DFT results

Task: estimate the r2SCAN meta-GGA result for the Mn-Co compound MnCo₃ [#194] (biaxial ε_∥ = +1%, (0001) plane) (remark: doubtful).
Answer: volume 11.8 Å³ per atom

Task: estimate the SevenNet-l3i5 (machine-learned potential) result for the La-Au-Ag-Ga compound La₄AuAg₂Ga [#166].
Answer: volume 27.7 Å³ per atom

Task: estimate the MACE-MPA-0 (machine-learned potential) result for Ti2Co3NiSiGe3 [P1] (+2% uniaxial strain along [100]).
Answer: volume 14.0 Å³ per atom

Task: estimate the r2SCAN meta-GGA result for the Ti-Co-Cu-Al compound Ti₂CoCuAl₄ [#166] (biaxial ε_∥ = +0.5%, (112̄0) plane).
Answer: volume 14.1 Å³ per atom

Task: estimate the r2SCAN meta-GGA result for the magnesium titanium chloride MgTiCl₆ [#148].
Answer: volume 22.7 Å³ per atom

Task: estimate the HSE06+D3 result for Kr [#194].
Answer: volume 55.6 Å³ per atom

Task: estimate the SevenNet-l3i5 (machine-learned potential) result for perovskite LuGaO₃.
Answer: volume 10.9 Å³ per atom

Q: What does MACE-MPA-0 (machine-learned potential) give for the strontium lead oxide Sr₃Pb₂O₇ [#139]?
A: The volume is 16.3 Å³ per atom.

Q: What does GGA-PBEsol give for B2 AgSc [Pm-3m]?
A: The volume is 19.4 Å³ per atom.
Measurements on it find a volume of 19.86 Å³/atom (diffraction).

Q: What does MACE-MPA-0 (machine-learned potential) give for stannite Cu₂CdSnTe₄ (biaxial ε_∥ = +2.4%, (110) plane)?
A: The volume is 32.1 Å³ per atom.

Q: What does r2SCAN meta-GGA give for the Pd-Pb compound PdPb [#63]?
A: The volume is 22.1 Å³ per atom.

Q: What does r2SCAN meta-GGA give for In₅GaNAs₅ [#8] (at 6 GPa)?
A: The volume is 23.1 Å³ per atom.